Calculations on HfSi₂O₆ (C222) with PBEsol (remark: doubtful) yield an orientationally averaged effective hole mass (harmonic average) of 1.931 m_0.
Calculations on ordered Zr₀.₅Ti₀.₅S₂ (P3̄m1) (+1% biaxial strain in the (0001) plane) with SevenNet-0+D3(BJ) (machine-learned potential) yield a strain energy of 1.838 meV atom⁻¹ and a mean in-plane stress σ∥ (positive = tensile) of 1.469 GPa.
With PBE, we obtain for NiAs-type chromium monotelluride (spins alternating (0001) planes) a max. atomic spin moment ms of 3.317 μB. When CrTe (NiAs type, P63/mmc) is measured, the ordered moment is 2.45 μB (for Cr).
Calculations on Cs₆OCl₄ (R3̄c) (-1% biaxial strain in the (0001) plane) with PBE yield a calculated band gap of 2.09 eV.
Calculations on Ge2BiSb3S8 (C222) with PET-MAD-S 1.6 (machine-learned potential) yield a volume of 23.6 Å³ per atom.
Calculations on Ga₃P₂N (Cc) (-1.6% uniaxial strain along [010]) with PBEsol yield a calculated band gap of 0.95 eV.
With optB88-vdW, we obtain for Sb2Te3 (R-3m) a bulk modulus K of 18 GPa. Experiment gives it a bulk modulus of 36.1 GPa (alpha, rhombohedral, powder, equation of state from earlier experiments).
Calculations on NiAu₂Fe (P4/mmm) with WC yield a net magnetization of 0.80 Bohr magnetons per atom.
Calculations on Hf₂SnBaO₆ (P4/mmm) with PBEsol (remark: doubtful) yield a CBM effective mass of 0.82 m_0.
With Stillinger-Weber (force field), we obtain for CdZnSeTe (Pmm2) (-2.4% biaxial strain in the (100) plane, other dimensions held) a lowest Γ-point phonon frequency excluding acoustic modes (imaginary reported as negative) of 97.19 cm⁻¹.
With rev-vdW-DF2, we obtain for TaHfSi₂ (P4/mmm) a volume of 17.9 Å³ per atom.
Calculations on Cu₂CoTi (P4mm) (at 4.5 GPa) with EAM (force field) (remark: doubtful: it relaxed to a cell whose proportions differ from the given one's by over 8%) yield a volume of 12.7 Å³ per atom.
With GFN1-xTB (tight binding), we obtain for ordered Si₀.₅Ge₀.₅ (R3̄m) a volume of 23.0 Å³ per atom.
Calculations on ruthenium (Ru) (Im3̄m) with r2SCAN (remark: doubtful: the cell is unstable against strain in DFT) yield an elastic constant C11 of 61.41 GPa, an elastic constant C12 of 432.1 GPa and an elastic constant C44 of 187.0 GPa.
With vdW-DF-cx, we obtain for SnZnSe2 (P4mm) (on the lattice of SnZnS2) a lowest Γ-point phonon frequency excluding acoustic modes (imaginary reported as negative) of -100.1 cm⁻¹.
With rVV10, we obtain for Ta₅Hf₃Si₈ (Pm) (remark: doubtful: it includes the strain energy of another functional's geometry) a formation enthalpy of -0.43 eV/atom.
Calculations on Ir11Ni (P-6m2) (+2.4% uniaxial strain along [1-100], other dimensions held) with r2SCAN+SOC yield a density of electronic states g(E) within roughly 0.4 eV on either side of the Fermi level of 1.298 states/eV per atom.
With PBE+D3(BJ), we obtain for ordered AlTe₀.₂₅Se₀.₂₅S₀.₅ (P3m1) (+1.5% biaxial strain in the (0001) plane) a unit cell dimension a of 3.780 angstrom, a cell parameter along the c axis of 15.99 angstrom, a ρ_calc of 3.176 g/cc, an average nearest-neighbor distance of 2.453 angstrom, a minimum first-shell coordination distance d_min of Al of 2.379 angstrom and a maximum first-shell Al–neighbour separation r_max of 2.606 angstrom.
With r2SCAN, we obtain for SbNbO₄ (Cmmm) (at 8 GPa) a volume of 12.8 Å³ per atom. As measured, SbNbO4 (Pna21) at ambient pressure has a volume of 13.47 Å³/atom (diffraction).
With PBE+U, we obtain for Fe₃SrGe₄O₁₂ (C2) a formation enthalpy of -2.10 eV/atom.
With r2SCAN+rVV10, we obtain for ordered SrSn₀.₅Ge₀.₅F₄ (P4mm) a ρ_calc of 4.870 g/cc, an average nearest-neighbor distance of 2.204 angstrom, a unit cell dimension a of 4.178 angstrom, a cell parameter along the c axis of 10.13 angstrom and an average first-shell bond length around the Sr site of 2.678 angstrom.
With r2SCAN+rVV10, we obtain for β-mercurous molybdate (+2.4% uniaxial strain along [001], other dimensions held) a calculated band gap of 2.16 eV.
With HSE06@PBE, we obtain for BiTlCs₂Br₆ (Fm3̄m) (-2.4% biaxial strain in the (001) plane) a calculated smallest direct gap of 1.896 eV.
With r2SCAN, we obtain for cubic cobalt monogermanide (at 4 GPa) a unit cell dimension a of 4.546 angstrom, a ρ_calc of 9.300 g/cc, an average nearest-neighbor distance of 2.350 angstrom, a minimum first-shell coordination distance d_min of Co of 2.350 angstrom, a maximum first-shell Co–neighbour separation r_max of 2.790 angstrom and a dilatation ΔV/V of -2.106 %. As measured, CoGe (Ni3Sn4 type, C2/m) at ambient pressure has a density of 8.24 g/cm³ (pycnometric). As measured, CoGe (cubic B20 (FeSi type), P213) at ambient pressure has a = 4.637 Å (powder, earlier published value).
With MACE-MPA-0 (machine-learned potential), we obtain for FeNi2Sn3 (Cmmm) a bulk modulus K of 110 GPa.
Calculations on fluorite-type CuAl₂ with PBE+D3(BJ) (remark: doubtful: it includes the strain energy of another functional's geometry) yield a formation enthalpy of -0.13 eV/atom. Experiment gives CuAl2 (I4/mcm) a formation enthalpy of -9.75 kcal/mol, or -0.141 eV/atom (298 K).
With HSE06, we obtain for wurtzite zinc telluride (P6₃mc) a calculated band gap of 2.29 eV. In the lab, ZnTe (P63mc) shows a band gap of 2.3 eV (nanostructure, micro-photoluminescence of single nanowires at room temperature).
With EAM (force field), we obtain for ordered W₀.₂Mo₀.₈ (Fmmm) (+1% biaxial strain in the (001) plane) a strain energy of 4.476 meV atom⁻¹ and a mean in-plane stress σ∥ (positive = tensile) of 4.487 GPa.
With HSE06, we obtain for Cu₃NbLi₄O₈ (C2/m) a net magnetization of 0.25 Bohr magnetons per atom.
Calculations on Ni₄PtCoMn₂ (Pmm2) with PBE yield a density of electronic states g(E) within roughly 0.2 eV on either side of the Fermi level of 1.138 states/eV per atom, a DOS spin polarization near EF of 25.07 % and a max. atomic spin moment ms of 3.069 μB.
With PBE, we obtain for platinum disulfide (PtS₂) (Fd3̄m) (on the lattice of SnS2) (remark: without LO-TO splitting) a top zone-centre optical mode of 329 cm⁻¹. In the lab, PtS2 (P-3m1) shows a highest zone-centre phonon of 343 cm⁻¹ (film, Raman).
With r2SCAN, we obtain for AlGaNP (Cm) (-0.8% biaxial strain in the (001) plane) a strain energy of 1.403 meV atom⁻¹ and a mean in-plane stress σ∥ (positive = tensile) of -1.830 GPa.